Calculations on PdAgCuIn (P3m1) with optB86b-vdW yield a volume of 16.6 Å³/atom.
Calculations on Zr2TiSnS8 (C2/m) with DFT (PBE) yield a volume of 23.4 Å³/atom.
With optB88-vdW, we obtain for L10 NiCu (-0.5% uniaxial strain along [110]) a volume of 11.3 Å³/atom.
Calculations on Ni4Cu3In7 (P3m1) with PET-OMat-S (machine-learned potential) yield a volume of 20.1 Å³/atom.
With r2SCAN+D3(BJ), we obtain for CdGa2Pb2 (Cmmm) a volume of 25.3 Å³/atom.
With GFN1-xTB (tight binding), we obtain for Co3PtSi8 (C2/m) a volume of 14.6 Å³/atom.
Calculations on TiSi2O6 (C222) (-2% uniaxial strain along [100]) with PET-OMat-S+D3(BJ) (machine-learned potential) yield a volume of 15.7 Å³/atom.
With r2SCAN meta-GGA, we obtain for La5Bi3 (P63/mcm) a volume of 34.7 Å³/atom.
With PET-OMat-S (machine-learned potential), we obtain for SmBCO (samarium barium copper oxide) a volume of 13.9 Å³/atom. In the lab, it shows a volume of 13.57 Å³/atom (diffraction).
Calculations on Cs4HfSnCl12 (R-3m) with PET-OMat-S (machine-learned potential) yield a volume of 34.5 Å³/atom.
With vdW-DF-cx, we obtain for 1T-PtSe2 (P-3m1) (-1% biaxial strain in the (0001) plane) a volume of 19.9 Å³/atom. As measured, unstrained PtSe2 (P-3m1) has a volume of 20.18 Å³/atom (diffraction).
With DFT (PBEsol), we obtain for CsRbHfI6 (F-43m) a volume of 42.1 Å³/atom.
With DFT (PBEsol), we obtain for L12-ordered CuPt3 a volume of 14.2 Å³/atom.
With DFT (PBEsol), we obtain for LaPtZnGa (R3m) a volume of 20.9 Å³/atom.
With PET-OMat-S (machine-learned potential), we obtain for C15 TiCo2 a volume of 12.2 Å³/atom. Measurements on TiCo2 (Fd-3m) find a volume of 12.55 Å³/atom (diffraction).
Calculations on Y2ScInN4 (R-3m) with r2SCAN meta-GGA yield a volume of 13.3 Å³/atom.
Calculations on Ga2AlN3 (Cm) (+1.5% uniaxial strain along [100]) with PET-MAD-S 1.6 (machine-learned potential) yield a volume of 11.1 Å³/atom.
Calculations on MgCuZnO3 (P3m1) with DFT (PBEsol) yield a volume of 11.6 Å³/atom.
With DFT-LDA, we obtain for 2H-SnS2 (P-3m1) (+1.6% biaxial strain in the (0001) plane) a volume of 21.8 Å³/atom.
Calculations on InBN2 (P-6m2) with DFT-LDA yield a volume of 11.1 Å³/atom.
Calculations on Ge2Ga2Se5 (P-3m1) with DFT-LDA yield a volume of 21.0 Å³/atom.
With PET-MAD-S 1.6+D3(BJ) (machine-learned potential), we obtain for NaLaZr2O6 (I-42m) (+1% biaxial strain in the (001) plane) a volume of 13.6 Å³/atom.
With MACE-MPA-0 (machine-learned potential), we obtain for BYNO (Fm-3m) a volume of 15.7 Å³/atom. Experiment gives it a volume of 14.99 Å³/atom (diffraction).
Calculations on MgH4ZnO4 (P2/m) (+2.4% biaxial strain in the (100) plane) with MACE-MPA-0+D3(BJ) (machine-learned potential) yield a volume of 8.4 Å³/atom.
Calculations on scandium monogermanide (Cmcm) with PET-OMat-S (machine-learned potential) yield a volume of 19.4 Å³/atom.
Calculations on Al2GaP2As (Cm) with DFT (PBE) yield a volume of 21.7 Å³/atom.
Calculations on rock-salt strontium telluride (-0.8% biaxial strain in the (001) plane) with MACE-MPA-0 (machine-learned potential) yield a volume of 37.4 Å³/atom.
Calculations on Li3GaN2 (I41/amd) with DFT (PBE) yield a volume of 12.0 Å³/atom. Measurements on Li3GaN2 (Ia-3) find a volume of 9.20 Å³/atom (diffraction).
Calculations on Tb2MnS4 (Cmc21) with DFT (PBE) yield a volume of 21.7 Å³/atom.
Calculations on PbHF (F-43m) with SevenNet-l3i5 (machine-learned potential) yield a volume of 16.9 Å³/atom.
Calculations on Hf3Ge2 (P4/mbm) (+3.6% uniaxial strain along [110]) with r2SCAN meta-GGA yield a volume of 19.0 Å³/atom.
With DFT (PBEsol), we obtain for In2SbBi (R3m) (-1.6% biaxial strain in the (0001) plane) a volume of 35.5 Å³/atom.